crystal & space group & theory & remark & ΔHf [eV atom⁻¹] & experimental value \\
\hline
GeSb₂S₄ & R3̄m & r2SCAN+rVV10 & doubtful: it includes the strain energy of another functional's geometry & -0.12 & - \\
HfTa₂C₃ & Cmcm & GGA-PBE & doubtful: it includes the strain energy of another functional's geometry & -0.80 & - \\
PbZnSe₂ & P3m1 & GGA-PBEsol & - & -0.43 & - \\
W₈CoCuSi₂ & P422 & GGA-PBEsol & - & -0.05 & - \\
rutile TiO₂ & P4₂/mnm & GGA-PBEsol & doubtful: it includes the strain energy of another functional's geometry & -3.13 & formation enthalpy = -942 kJ/mol (rutile, 298 K) \\
TaTiIr₂ & P4/mmm & MACE-MPA-0 (machine-learned potential) & - & -0.72 & - \\
Ge₅C & P3m1 & GGA-PBEsol & - & 0.43 & - \\
hexagonal WSi₂ & - & r²SCAN & - & -0.23 & WSi2 (I4/mmm): formation enthalpy = -92.885 kJ/mol \\
CsCl-type RuTi & - & GGA-PBEsol & doubtful: it includes the strain energy of another functional's geometry & -0.77 & formation enthalpy = -154 kJ/mol (by calorimetry) \\
NbSF₂ & P4/mmm & SevenNet-l3i5 (machine-learned potential) & - & -2.02 & - \\
KCNTe & Pbcm & LAK & - & -0.33 & - \\
Cs₆OBr₄ & R3̄c & SevenNet-0 (machine-learned potential) & - & -1.67 & - \\
Ti3Pb & P63/mmc & LAK & doubtful: it includes the strain energy of another functional's geometry & 0.07 & - \\
ScLuTa₂O₈ & P2 & SCAN & doubtful: the cell isn't fully relaxed & -3.53 & - \\
Hf3GeO8 & P-4m2 & r²SCAN & - & -3.22 & - \\
HfNb₃O₈ & Pmmm & GGA-PBEsol & - & -2.78 & - \\